DFT results

evGW0@r2SCAN gives monoclinic C5H10N2O5 (space group C2/c) (at 1 GPa) a computed E_g (direct) of 8.584 eV.
GGA-PBEsol predicts that Cu3Au-type Cu3Pd (-1.5% uniaxial strain along [110]) has a ΔE vs. the undeformed cell of 1.710 meV per atom and a longitudinal stress in uniaxial tension (+) or compression (−) of -2.950 GPa.
PET-MAD-S 1.6 (machine-learned potential) predicts that monoclinic Pd3PtP (space group C2/m) has a frequency of the lowest Γ-point optical mode (negative values denote imaginary frequencies) of 13.82 cm⁻¹.
rev-vdW-DF2 predicts that Sc2SSeTe (space group Pm) has an E_f of -1.63 eV per atom.
PBEsol+SOC predicts that tetragonal VHfO4 (space group I-4m2) has a density of states within about 0.2 eV of the Fermi energy of 0.556 states/eV per atom, a maximum local spin moment of 1.001 Bohr magnetons and a maximum absolute local orbital moment of 0.043 Bohr magnetons.
HSE predicts that trigonal ZrLiCsF6 (space group P312) has a unit cell dimension a of 5.505 Å, a unit cell dimension c of 6.515 Å, a density ρ of 3.350 g/cm3 and a mean distance to the closest neighbouring atom of 2.133 Å.
GGA-PBEsol gives tetragonal NbHfN (space group P4/nmm) a volume of 13.8 A^3/atom.
MGGAC gives tetragonal In2Co2Ir2ZrHf (space group P-4m2) a computed band gap of 0.00 eV.
DFT-LDA gives monoclinic SrGe2I6 (space group C2/m) (-2% biaxial strain in the (001) plane) a volume of 35.8 A^3/atom.
PET-OMat-S (machine-learned potential) gives AgPd5AlGa (space group I4mm) an incompressibility of 138 GPa.
PET-MAD-S 1.6+D3(BJ) (machine-learned potential) predicts that trigonal Hg4Cd2S3Se3 (space group P3m1) (remark: without LO-TO splitting) has a highest phonon wavenumber at q = 0 (without LO–TO splitting) of 274 cm⁻¹.
r²SCAN predicts that Bi2InS4Cl (space group C2/m) has a volume of 24.2 A^3/atom.
r²SCAN predicts that orthorhombic RuGe3O8 (space group Immm) has an E_f of -1.69 eV per atom.
r2SCAN+D3(BJ) gives GeF4 (space group C2/c) (remark: doubtful: two programs disagree under rVV10) a volume of 13.9 A^3/atom. As measured, GeF4 (I-43m) has a volume of 16.50 Å³/atom (diffraction).
r²SCAN gives tetragonal Tl6YLu (space group P4/mmm) a unit cell dimension a of 4.715 Å, a unit cell dimension c of 9.420 Å, a density ρ of 11.82 g/cm3, a mean distance to the closest neighbouring atom of 3.318 Å, a shortest center-to-vertex distance in the Lu coordination polyhedron of 3.313 Å and a longest Lu bond length in the first coordination shell of 3.334 Å.
DFT-LDA gives trigonal Ga2In4Se5S (space group P3m1) (at 4 GPa) an electron effective mass m* of 0.07 m0.